{"formula": "RuPd3Ni2Si3", "sg": "Amm2", "xc": "PBEsol", "remark": "without LO-TO splitting", "highest optical phonon frequency at Γ [cm^-1]": 413}
{"formula": "hexagonal MnTe2", "sg": "P63mc", "case": "in the TiTe2 lattice", "lab value": "unstrained MnTe2 (cubic, Pa-3): ordered moment = 5 μB (for Mn, 4.2 K)", "xc": "TPSS", "average DOS within approximately ±0.2 eV of the Fermi level [states/eV per atom]": 0.513, "spin polarization P close to the Fermi level [%]": 50.11, "maximum spin magnetic moment on a single atom [μ_B]": 3.263}
{"formula": "C4H4O2", "sg": "P21", "case": "at 0.5 GPa", "lab value": "C4H4O2 (P21) at ambient pressure: volume = 10.46 Å³/atom (154 K, diffraction)", "xc": "r²SCAN+D3(BJ)", "cell volume per atom [A^3/atom]": 9.4}
{"formula": "hexagonal AgSn", "sg": "P63/mmc", "xc": "PBEsol+D3(BJ)", "remark": "doubtful: it includes the strain energy of another functional's geometry", "E − E(CsCl-type) [meV atom⁻¹]": -69.41}
{"formula": "hexagonal Zr2S", "sg": "P63/mmc", "case": "under 10 GPa", "xc": "rev-vdW-DF2", "average DOS within approximately ±0.2 eV of the Fermi level [states/eV per atom]": 0.436}
{"formula": "trigonal Hf5S6Te4", "sg": "P3m1", "xc": "rev-vdW-DF2", "formation energy per atom [eV/atom]": -1.35}
{"formula": "rhombohedral Y4Ag2ZnGa", "sg": "R-3m", "xc": "PBEsol", "remark": "without LO-TO splitting", "highest optical phonon frequency at Γ [cm^-1]": 152}
{"formula": "layered LiCrO2", "sg": "R-3m", "case": "uniaxial strain ε = +1.6% along [0001]", "lab value": "unstrained LiCrO2 (R-3m): volume = 8.76 Å³/atom (diffraction)", "xc": "r2SCAN", "remark": "not the ground state", "cell volume per atom [A^3/atom]": 8.9}
{"formula": "trigonal Ir2Cu3Al3", "sg": "P3m1", "case": "(0001) in-plane biaxial strain of +1.5%", "xc": "LDA", "average DOS within approximately ±0.2 eV of the Fermi level [states/eV per atom]": 0.301}
{"formula": "Sn5CdTe6", "sg": "C2/m", "xc": "PBEsol", "cell volume per atom [A^3/atom]": 30.2}
{"formula": "MnPt6In", "sg": "P4/mmm", "case": "+5.4% shear strain between [110] and [001]", "xc": "r²SCAN+SOC", "average DOS within approximately ±0.2 eV of the Fermi level [states/eV per atom]": 0.732, "maximum spin magnetic moment on a single atom [μ_B]": 4.031, "maximum absolute local orbital moment [μ_B]": 0.019}
{"formula": "trigonal V3Se2Te4", "sg": "P3m1", "case": "without spin polarization", "xc": "LDA", "average DOS within approximately ±0.2 eV of the Fermi level [states/eV per atom]": 1.214}
{"formula": "triclinic C10H10Cl2HgN6O2", "sg": "P-1", "lab value": "volume = 11.54 Å³/atom (298 K, diffraction)", "xc": "HSE06+D3", "cell volume per atom [A^3/atom]": 11.3}
{"formula": "AgZnCdTlS4", "sg": "Aem2", "xc": "PET-OMat-S+D3(BJ) (machine-learned potential)", "formation energy per atom [eV/atom]": -0.47}
{"formula": "trigonal Sr5PbSe6", "sg": "P-31m", "xc": "r2SCAN", "bulk modulus [GPa]": 45}
{"formula": "orthorhombic Nb5Sb", "sg": "Cmmm", "xc": "HSE06", "average DOS within approximately ±0.2 eV of the Fermi level [states/eV per atom]": 0.543}
{"formula": "tetragonal TiIr2Al5", "sg": "I4/mmm", "xc": "HSE12", "lowest ω_opt(Γ) (< 0 if imaginary) [cm^-1]": 117.1}
{"formula": "rhombohedral CdSnCl6", "sg": "R-3", "xc": "HSE06", "theoretical minimum direct band gap [eV]": 3.311, "median optical transition energy [eV]": 9.474}
{"formula": "tetragonal ScZr4TiPb4", "sg": "P4/m", "xc": "vdW-DF3-opt2", "average DOS within approximately ±0.2 eV of the Fermi level [states/eV per atom]": 1.012}
{"formula": "rhombohedral Tl6WO12", "sg": "R-3", "case": "applied [11-20]–[0001] shear of +6.75%", "xc": "PBEsol", "theoretical bandgap energy [eV]": 0.22}
{"formula": "cubic Fe7Al", "sg": "Fm-3m", "xc": "PBEsol", "cell volume per atom [A^3/atom]": 11.3}
{"formula": "tetragonal K3NbO8", "sg": "I-42m", "xc": "r2SCAN", "lowest ω_opt(Γ) (< 0 if imaginary) [cm^-1]": 43.90, "⟨ε∞⟩": 2.664, "polarization-averaged long-wavelength refractive index": 1.632, "signed birefringence (nε − nω)": 0.005}
{"formula": "monoclinic Co6Cu3AlIn2", "sg": "C2/m", "xc": "r2SCAN", "magnetic moment per atom [μB/atom]": 0.80}
{"formula": "LiYRhSb", "sg": "F-43m", "xc": "RPA@r²SCAN", "formation energy per atom [eV/atom]": -0.89}